Task: estimate the PET-OMat-S (machine-learned potential) result for trigonal In3Ga2AlN6 (P3m1) (shear strain of +3% between the [11-20] and [1-100] directions).
Answer: strain energy Es 2.912 meV per atom and shear component of the stress tensor 2.249 GPa

Task: estimate the PET-OMAD-S (machine-learned potential) result for monoclinic Ta6CN5 (P2/m) (P = 6 GPa).
Answer: average volume per atom 10.4 A^3/atom

Task: estimate the DFT (PBE) result for orthorhombic ordered SrZr0.5Hf0.5O3 (Amm2).
Answer: calculated minimum vertical band gap 3.875 eV

Q: What does DFT (PBEsol) give for monoclinic PdNi3GeSi3 (Pm) ((100) in-plane biaxial strain of -2.25%, no out-of-plane cell relaxation)?
A: The nearest-neighbor distance averaged over all atoms is 2.290 angstrom, the shortest Ge–X distance (X in the first shell) is 2.267 angstrom and the longest Ge–X distance (X = first-shell neighbor) is 2.757 angstrom.

Q: What does DFT (PBE) give for α-Zr (P63/mmc) (+3% biaxial strain in the (10-10) plane, other dimensions held)?
A: The average DOS within approximately ±0.2 eV of the Fermi level is 1.108 states/eV per atom, the Fermi-surface average of vF is 3.099 10⁵ m/s, the strain energy Es is 27.39 meV per atom and the average in-plane normal stress (+ tensile, − compressive) is 5.917 GPa.

Q: What does Tersoff (force field) give for rhombohedral ordered Ge0.2Si0.8 (R3m) ((10-10) in-plane biaxial strain of +2%, no out-of-plane cell relaxation)?
A: The strain energy Es is 11.07 meV per atom and the average in-plane normal stress (+ tensile, − compressive) is 4.147 GPa.

Task: estimate the rVV10 result for orthorhombic SnSe (Cmcm).
Answer: average volume per atom 28.2 A^3/atom
When SnSe (Fm-3m) is measured, the volume is 27.27 Å³/atom (diffraction).

Q: What does DFT (PBE) give for trigonal Pd3AuBiSn (P3m1)?
A: The average volume per atom is 19.0 A^3/atom.